Calculated properties

r2SCAN predicts that ordered Hf0.25Zr0.75S2 (#6) has a theoretical smallest direct gap of 1.411 eV.
HSE06@PBE predicts that β-Li3PO4 (#31) (+1.5% (100) biaxial strain) has a theoretical smallest direct gap of 7.617 eV. When unstrained Li3PO4 (Pnma) is measured, the optical gap is 8.37 eV (single crystal, 78 K, optical absorption edge at K = 100 cm-1).
PBEsol gives Y2SiGeO7 (#8) (under uniaxial strain of -3% in the [010] direction) a theoretical smallest direct gap of 4.470 eV.
r2SCAN gives ordered Sn0.1Si0.4Ge0.5 (#8) ([001] axis strained by +2.4%, remaining dimensions unchanged) a theoretical smallest direct gap of 0.785 eV.